1. cubic PbHfO3: PET-MAD-S 1.6 (machine-learned potential) cell volume per atom 14.1 Å³ per atom [experiment: PbHfO3 (Pbam): volume = 14.12 Å³/atom (diffraction)]
2. KCuVN2 (space group P-4m2): DFT (PBEsol) density of states within about 0.2 eV of the Fermi energy 0.418 states/eV per atom, spin polarization around the Fermi energy 34.79 %, largest atomic spin magnetic moment 0.813 μ_B
3. Er2CuAl3 (space group R-3m), +1.6% uniaxial strain along [0001]: SevenNet-0 (machine-learned potential) cell volume per atom 19.0 Å³ per atom
4. GaAlAs2 (space group P3m1): DFT (PBEsol) E_f -0.37 eV/atom
5. WS2 (space group P-3m1), at 3 GPa: r2SCAN+rVV10 density of states within about 0.2 eV of the Fermi energy 0.353 states/eV per atom, Fermi velocity averaged over the Fermi surface 4.745 10⁵ m/s
6. Ca2InCoO5 (space group Cc): PBE+U cell volume per atom 13.2 Å³ per atom
7. TiO2 (space group Fd-3m), -1.5% biaxial strain in the (110) plane: PBE0 calculated direct band gap 5.702 eV [experiment: unstrained TiO2 (anatase, I41/amd): smallest direct gap = 3.98 eV (experiment quoted from earlier work)]
8. ordered Ge0.5Si0.5O2 (space group F-43m), on the lattice of ZrSiO4: DFT (PBE) (remark: doubtful) static k value 6.3
9. La2TiBiO6 (space group P4/mmm): DFT-LDA E_f -2.68 eV/atom
10. PtCu3Al8 (space group C222): PET-OMat-S (machine-learned potential) cell volume per atom 15.4 Å³ per atom
11. BaPbHf2O6 (space group Cm): mBJ calculated direct band gap 5.004 eV
12. rhombohedral BiFeO3 (space group R3c), at 2.5 GPa: DFT (PBEsol) cell volume per atom 11.8 Å³ per atom [experiment: BiFeO3 (R3c) at ambient pressure: volume = 12.36 Å³/atom (296 K, diffraction)]
13. Li2PNO2 (space group Cmc2_1), +3% biaxial strain in the (010) plane, other dimensions held: SevenNet-0 (machine-learned potential) E_strained − E_unstrained 10.61 meV atom⁻¹, average of the two in-plane principal stresses (tension taken as positive) 5.395 GPa
14. BiSeCl (space group Pnma), at 4.5 GPa: DFT (PBE) cell volume per atom 26.2 Å³ per atom
15. Ni2AuAlSb2 (space group R3m): DFT (PBE) density of states within about 0.2 eV of the Fermi energy 0.402 states/eV per atom
16. CoPt (space group Pm-3m), at 6 GPa: EAM (force field) cell volume per atom 12.1 Å³ per atom [experiment: CoPt (P4/mmm) at ambient pressure: volume = 13.34 Å³/atom (diffraction)]